Simulation summary

formula; symmetry; case; functional; remark; highest phonon wavenumber at q = 0 (without LO–TO splitting) [cm-1]; experiment
KRb3Pd2H4; Amm2; -2.4% uniaxial deformation along [010], cell otherwise fixed; MACE-MPA-0 (machine-learned potential); without LO-TO splitting; 1694; -
NiPt3; Pm-3m; lattice fixed to that of TaPt3; MACE-MPA-0 (machine-learned potential); without LO-TO splitting; 150; -
CsPbInCl6; P312; -1.6% uniaxial strain along [11-20]; r2SCAN; without LO-TO splitting; 262; -
β-HfNBr; -; -; rVV10; without LO-TO splitting; 578; -
NaScPb2O6; R3; biaxially strained by +1% in the (10-10) plane, cell otherwise fixed; r2SCAN; without LO-TO splitting; 573; -
GeSi6C; P3m1; biaxial ε∥ = +0.5%, (0001) plane; GFN1-xTB (tight binding); without LO-TO splitting; 502; -
Ga4NAs2Sb; I-42m; under 1 GPa pressure; MACE-MPA-0 (machine-learned potential); without LO-TO splitting; 348; -
BaSr2MgSi2O8; P-3m1; -; SevenNet-l3i5 (machine-learned potential); without LO-TO splitting; 966; -
WGa2; R-3m; -; HSE06; without LO-TO splitting; 335; -
SrZn3Al; I4mm; -; PBEsol; without LO-TO splitting; 270; -
Nb2PdSi2; Immm; +1.5% strain applied along the [100] axis; PBEsol; without LO-TO splitting; 488; -
CrMo3Ru2; R-3m; biaxial ε∥ = +1.2%, (11-20) plane; PBEsol; without LO-TO splitting; 388; -
GaInNAs; Pmn21; -3% biaxial strain in the (001) plane; r2SCAN; without LO-TO splitting; 587; -
Y3RuAu2; P4/mmm; -; SevenNet-0 (machine-learned potential); without LO-TO splitting; 175; -
RhCu2In; P4/mmm; +2.4% uniaxial deformation along [001], cell otherwise fixed; PBEsol; without LO-TO splitting; 222; -
La2AuZnSi2; P-6m2; -; HSE06; without LO-TO splitting; 294; -
Au2CdSnS3Se; Cm; on the lattice of Ag2CdSnS3Se; PBEsol; without LO-TO splitting; 336; -
T′-La2CuO4; -; biaxial ε∥ = +1%, (110) plane; HISS; without LO-TO splitting; 515; unstrained La2CuO4 (Cmce): highest zone-centre phonon = 684 cm⁻¹ (10 K, infrared reflectance with Kramers-Kronig analysis)
VNbMoP3; R3; -; r2SCAN; without LO-TO splitting; 413; -
TiPt4Al; Cmmm; lattice fixed to that of TiCu4Al; r2SCAN; without LO-TO splitting; 390; -
Mg2ScTaO6; R3; biaxial ε∥ = -0.75%, (0001) plane; PBEsol; without LO-TO splitting; 783; -
Y3NO3; R-3m; -; PBEsol; without LO-TO splitting; 646; -
CdGa4Bi4S; R3m; -; PBEsol; without LO-TO splitting; 303; -
LiZrRuP; F-43m; -; PBEsol; without LO-TO splitting; 418; -